CaSnTeSe (P4/mmm, #123) was studied in HSE, where its calculated min. direct gap equals 0.17 eV and its calculated band gap including spin-orbit coupling equals 0.06 eV.
AlNiAgBr6 (R3, No. 146) was studied in HSE, where its calculated min. direct gap equals 3.22 eV and its calculated band gap including spin-orbit coupling equals 3.16 eV.
Within HSE, K<sub>3</sub>Ca<sub>12</sub>Bi<sub>4</sub>Se<sub>3</sub>Br<sub>9</sub> (R32, #155) is found to have a calculated min. direct gap of 1.80 eV.
Pb4Mg2Nb3SbO20 (Cm) was studied in HSE, where its calculated min. direct gap equals 1.36 eV and its calculated band gap including spin-orbit coupling equals 1.40 eV.
Within HSE, Li2NdAlO4 (I-42m) (remark: 4f levels left out) is found to have a calculated min. direct gap of 6.61 eV.
ordered RuGe<sub>0.25</sub>Si<sub>0.75</sub> (R3, #146) was studied in HSE, where its calculated min. direct gap equals 0.80 eV and its calculated band gap including spin-orbit coupling equals 0.60 eV.
HfZr<sub>2</sub>Se<sub>6</sub> (P-3m1, #164) was studied in HSE, where its calculated min. direct gap equals 1.84 eV and its calculated band gap including spin-orbit coupling equals 0.87 eV.
Within HSE, CaPt<sub>3</sub>Ti<sub>4</sub>O<sub>12</sub> (Im-3, #204) is found to have a calculated min. direct gap of 1.94 eV, a calculated band gap including spin-orbit coupling of 1.78 eV, a mass density of 7.98 g/cm3 and an energy relative to competing phases of 135 meV per atom.
Within HSE, GeSe (Pmn21) is found to have a calculated min. direct gap of 1.35 eV. In experiments on GeSe (orthorhombic layered, Pnma), the smallest direct gap is 1.21 eV (300 K, photoreflectance).
Within r2SCAN+rVV10, SrSnF<sub>4</sub> (Pcca, #54) is found to have a calculated min. direct gap of 4.02 eV.
Bi<sub>14</sub>Mo<sub>5</sub>O<sub>36</sub> (C2, #5) was studied in HSE, where its calculated min. direct gap equals 3.82 eV, its calculated band gap including spin-orbit coupling equals 3.58 eV, its mass density equals 7.84 g/cm3 and its energy relative to competing phases equals 1 meV per atom.
Within HSE, Sr<sub>3</sub>Ti<sub>2</sub>O<sub>7</sub> (P4/mmm, #123) is found to have a calculated min. direct gap of 3.63 eV and a calculated band gap including spin-orbit coupling of 3.27 eV. When Sr3Ti2O7 (I4/mmm) is measured, the optical gap is 3.22 eV (taken as an indirect gap, at an unstated temperature, by photocurrent spectroscopy).
Within HSE, CuAt (F-43m) is found to have a calculated min. direct gap of 1.35 eV.
SiSeS (P2<sub>1</sub>/c, #14) was studied in HSE, where its calculated min. direct gap equals 3.72 eV.
MgB4 (Pnma) was studied in HSE, where its calculated min. direct gap equals 1.09 eV.
Within r2SCAN+U+rVV10, CsCu<sub>3</sub>O<sub>4</sub> (P4/mmm, #123) is found to have a calculated min. direct gap of 1.48 eV.
Within HSE, SrO (P4/mnc) is found to have a calculated min. direct gap of 3.96 eV. Experiment gives SrO (Fm-3m) a smallest direct gap of 5.79 eV (at X, at an unstated temperature, by optical measurements, on a single crystal).
NaGeSiN3 (P21) was studied in HSE, where its calculated min. direct gap equals 5.18 eV.
CsPrTeCl<sub>2</sub> (Pnma, #62) was studied in HSE (remark: 4f levels left out), where its calculated min. direct gap equals 2.62 eV.
Bi<sub>2</sub>Mg<sub>6</sub>O<sub>9</sub> (P-1, #2) was studied in r²SCAN, where its calculated min. direct gap equals 1.79 eV.
Rb<sub>2</sub>Li<sub>3</sub>CuSeS<sub>2</sub> (C2/m, #12) was studied in HSE, where its calculated min. direct gap equals 2.29 eV and its calculated band gap including spin-orbit coupling equals 2.26 eV.
Within HSE, TbLuBr3 (C2/m) (remark: 4f levels left out) is found to have a calculated min. direct gap of 1.30 eV.
pyrite-type magnesium ditelluride was studied in HSEsol, where its calculated min. direct gap equals 1.81 eV, its calculated band gap including spin-orbit coupling equals 1.71 eV, its mass density equals 5.43 g/cm3 and its energy relative to competing phases equals -45 meV per atom.
Ba<sub>8</sub>O(O<sub>2</sub>)<sub>7</sub> (I4mm, #107) was studied in r²SCAN, where its calculated min. direct gap equals 2.76 eV.